Formula  Symmetry  System  Theory  Remark  Result  expt.
Ge3SSeTe (11-20) surface  P3m1  6.0 Å thick film  HSE06  -  CBM depth below vacuum 4.0 eV  -
NbVO5 (010) surface  Cm  5.6 Å thick film  r2SCAN  -  surface energy 0.6 J/m2  -
TiMoS4  P-6m2  Bi on the Mo site, 1 of 4 replaced  optB88-vdW  -  DOS near E_F (about ±0.4 eV) 0.419 states/eV per atom  -
NaCl-type hafnium carbide (001) surface  -  11.6 Å thick film  WC+SOC  -  WF 4.2 eV  HfC (Fm-3m): work function = 3.4 eV
ordered Sc0.5Al0.5N (010) surface  C2/m  7.6 Å thick film  PBEsol  -  ionization potential (IP) 3.9 eV  -
TiTaRu2 (110) surface  Fm-3m  6.6 Å thick film  PBE  -  surface energy 2.2 J/m2  -
Mg2Cu3Zn  R-3m  neutral Cu vacancy, 24-atom cell  LDA  doubtful: the average over energy may be far from the value at the Fermi level itself, and can even change the other way  DOS near E_F (about ±0.4 eV) 0.370 states/eV per atom  -
defect chalcopyrite zinc indium selenide  -  -  r2SCAN  -  average volume per atom 27 Å^3/atom  volume = 26.60 Å³/atom (diffraction)